DFT results

Compound, Symmetry, Case, Functional, Remark, Result, experiment
monoclinic gallium oxide, -, -, RPBE, -, calculated band-gap energy 2.09 eV, "band gap = 4.6 eV (beta, monoclinic, powder, 300 K, diffuse reflectance)"
rhombohedral ordered In0.5Al0.5Sb(11-20) surface, R3m, 9.0 Å film, MS2, -, electron affinity 4.03 eV, -
monoclinic ZnSnAsP(010) surface, Cc, 12.2 Å film, HSE06@PBE, -, calculated smallest direct gap 1.391 eV, -
monoclinic zinc metastannate, P2/c, "tin-site aluminum (AlSn), 12.5% Al", DFT-r2SCAN, doubtful, net magnetic moment of the simulation cell (spin only) 0.999 μ_B; largest local spin magnetic moment μ_spin 0.214 μ_B, -
monoclinic ordered CdSnAs0.5P1.5, C2, -, DFT-PBE, -, incompressibility 54 GPa, -
trigonal Ga2AlSb3, P3m1, "aluminum-site magnesium (MgAl) (site 1 of 2), 1 in 6", DFT-PBE, -, substitutional energy 0.22 eV, -
monoclinic Ni3In2Sb2(010) surface, Cm, 4.1 Å film, DFT-PBE, -, specific surface energy 0.87 J m⁻², -
Hf6Al2CN, C2/m, "(110) surface, 6.3 Å film", DFT-PBEsol, -, electron work function 3.48 eV, -
trigonal ordered CdS0.5Se0.5, P3m1, -, DFT-PBEsol, -, calculated largest spacing between adjacent energy levels near the Fermi level 0.622 eV; calculated E_gap (HOMO-LUMO) 0.622 eV, -
tetragonal PtNiAl2, I4/mmm, "neutral platinum-on-nickel antisite (PtNi), 32-atom cell", DFT (LDA), -, DOS within ~0.4 eV of EF 0.390 states/eV per atom, -
CsKPb2Br6, Amm2, -, PET-MAD-S 1.6 (machine-learned potential), -, volume 39.7 A^3/atom, -
monoclinic MgPb4SnSe4S2, P2/m, -, PET-OMAD-S (machine-learned potential), -, formation energy per atom -0.63 eV/atom, -
monoclinic Te5Se, C2, -, DFT (LDA), -, formation energy per atom 0.00 eV/atom, -
Ga2Al3As5, R3m, -, DFT-PBE, -, electron effective mass m* 0.06 m_0, -
cubic ordered Sn0.75Si0.25C, P-43m, -, DFT-r2SCAN, -, highest Γ-point phonon frequency of the simulation cell 699.4 cm-1; Poisson's ratio from the Hill-averaged bulk and shear moduli 0.219; empirical Vickers hardness estimate 16.43 GPa; polycrystalline longitudinal sound velocity 6.970 km/s; shear sound speed (polycrystalline) 4.183 km/s; Debye characteristic temperature from elastic data 565.9 K, -
tetragonal KLiZnS2(100) surface, I-4m2, 5.9 Å film, DFT-PBEsol, -, electron affinity 3.12 eV, -